* monoclinic KAu(IO3)4 (space group C2): r2SCAN calculated band gap 2.66 eV
* orthorhombic Li2CaSiO4 (space group Pmc2_1): DD-r²SCANH calculated band gap 9.07 eV
* scheelite-type LiScF4: HSE06 calculated band gap 8.84 eV
* orthorhombic Tl2SnI4 (space group Pbam): HSE06 with spin-orbit coupling calculated band gap 2.34 eV
* orthorhombic Ba2MnS3 (space group Pnma): r²SCAN+rVV10 calculated band gap 1.97 eV
* CsTaSeF4 (space group Ama2): HSE06 calculated band gap 2.44 eV
* Al4CO4 (space group Cmc21): r2SCAN calculated band gap 4.34 eV
* monoclinic Li8BaCd (space group C2/m): r²SCAN+rVV10 calculated band gap 0.00 eV
* trigonal BiGeNbO6 (space group P312): HSE06 calculated band gap 3.09 eV
* Zn2NCl (space group P21): r2SCAN calculated band gap 2.62 eV; vs experimental value: Zn2NCl (Pna21): band gap 3.21 eV
* ZnBe2I4Br2 (space group Ibam), start: HSE06: G₀W₀@HSE06 with spin-orbit coupling calculated band gap 5.60 eV
* tetragonal MgGa2GeN4 (space group I-42m): HSE06 calculated band gap 3.45 eV
* HgZnGeTe4 (space group I-4): r²SCAN+rVV10 calculated band gap 0.56 eV
* monoclinic GaSe (space group C2/m): HSE06 calculated band gap 2.16 eV; vs experimental value: GaSe (phase not stated): band gap 2.13 eV (0 K)
* tetragonal Ag2InGaS4 (space group I-4): HSE06 calculated band gap 1.83 eV
* monoclinic Hg5Cl4 (space group C2/m): r²SCAN+rVV10 calculated band gap 1.98 eV
* ScHIBr (space group Cmc21): HSE06+D3 calculated band gap 3.07 eV
* monoclinic Ag2GaSe2I (space group Cc): HSE06 calculated band gap 1.89 eV
* Pt3V2Se8 (space group Pbam): r2SCAN calculated band gap 0.47 eV
* monoclinic BaCa2PN (space group Cc): r2SCAN calculated band gap 1.44 eV
* tetragonal Na3AsS4 (space group P-42_1c): PBEsol calculated band gap 1.39 eV
* orthorhombic HgInGaSe2 (space group Pmn2_1): HSE06 calculated band gap 1.45 eV
* trigonal InAlW2O8 (space group P-3m1): HSE06 calculated band gap 4.91 eV
* Ni3Sb (space group I4/mmm): r2SCAN calculated band gap 0.00 eV